compound	symmetry	system	functional	theoretical widest gap near the Fermi level [eV]	theoretical gap between filled and empty levels [eV]	experiment
BaZrO3	I4/mcm, no. 140	rhenium-for-zirconium substitution, sublattice concentration 1/6	BEEF-vdW	0.853	0.070	undoped BaZrO3 (perovskite, Pm-3m): band gap = 5.0 eV (powder, optical spectroscopy)